Ca2SeTe (P-6m2) was studied in hybrid DFT (HSE06), where its calculated band gap equals 2.47 eV.
In the lab, GaP (sphalerite, F-43m) at ambient pressure shows a band gap of 2.24 eV (298 K). Within r2SCAN+rVV10, rock-salt GaP (Fm-3m) (at 1.5 GPa) is found to have a calculated band gap of 0.00 eV.
When ScN (Fm-3m) is measured, the volume is 10.94 Å³/atom (diffraction). rock-salt ScN (Fm-3m) was studied in DFT-LDA, where its volume equals 10.9 Å³/atom.
ordered Ge<sub>0.25</sub>Si<sub>0.75</sub>O<sub>2</sub> (No. 10) (biaxially strained by -1% in the (010) plane) was studied in rigid-ion Morse (force field), where its volume equals 8.5 Å³/atom.